1. InAl3As2P2 [P3m1]: HSE06 calculated band gap 2.3 eV
2. C4H4O2 [P-1]: GLLB-SC calculated band gap 6.2 eV
3. Ca2Co2Cu [Immm], spins parallel: HSE12s calculated band gap 0.0 eV
4. InSH [Pm]: evGW@r2SCAN calculated band gap 3.4 eV
5. MgCu2GeTe4 [Amm2]: HSE06 calculated band gap 0.0 eV
6. Co3Ni2 [P4/mmm]: LDA (VWN) calculated band gap 0.0 eV
7. beta-indium(II) selenide, -2% biaxial strain in the (0001) plane: r2SCAN+D4 calculated band gap 1.3 eV [measured: InSe (P63/mmc): band gap = 1.34 eV (as the energy of the lowest free exciton, at 17 K, by optical absorption, on a single crystal)]
8. MoTa2Se3Te3 [P3m1], on the lattice of MoPt2Se3Te3: HSE06 calculated band gap 0.0 eV
9. Ta2Pt [I4/mmm]: PBEsol calculated band gap 0.0 eV
10. Cd7STe6 [I-4m2], on the lattice of Hg7STe6: HSE06 calculated band gap 1.4 eV
11. bismuth disulfide [C2/m]: HSE06+D3(BJ) calculated band gap 1.7 eV [measured: band gap = 1.1 eV (monoclinic high-pressure phase, powder, UV-Vis-NIR spectroscopy)]
12. tritin tetraoxide [P21/c], -0.75% uniaxial strain along [001]: rev-vdW-DF2 calculated band gap 2.1 eV [measured: Sn3O4 (P21/c): band gap = 2.46 eV (powder, nanostructure, UV-vis diffuse reflectance)]
13. MgScAlTe4 [I-4]: HSE06 calculated band gap 2.2 eV
14. CuCN [P6mm]: rev-vdW-DF2 (remark: doubtful: two programs disagree under rev-vdW-DF2) calculated band gap 1.2 eV
15. tantalum(II) oxide [I-4m2]: HSE06 calculated band gap 0.0 eV
16. Ba2AuCuAs2 [P-6m2], at 4 GPa: OFR2 calculated band gap 0.0 eV
17. tetragonal zircon bismuth vanadium tetraoxide, +0.8% biaxial strain in the (100) plane: PBEsol calculated band gap 2.5 eV
18. Ag2PdAu9 [C2/m]: HISS calculated band gap 0.0 eV
19. Ba2TiGeO6 [P4/mmm], on the lattice of Ba2ZrGeO6: GW (G₀W₀@HSE06) calculated band gap 3.4 eV
20. Pb5H10N2Te2 [C2/c], at 6 GPa: HSE06 calculated band gap 1.6 eV
21. Cu2ZnGeTe4 [I-42m], +0.5% biaxial strain in the (110) plane: vdW-DF-cx calculated band gap 0.0 eV
22. W2Pt2Se5Te3 [P3m1]: HSE06 calculated band gap 0.0 eV
23. GeIBr2 [C2/m], at 1 GPa: HSE06+D3 calculated band gap 3.1 eV
24. ordered Sn0.5Ge0.5Se [Fd-3m]: OFR2 calculated band gap 0.0 eV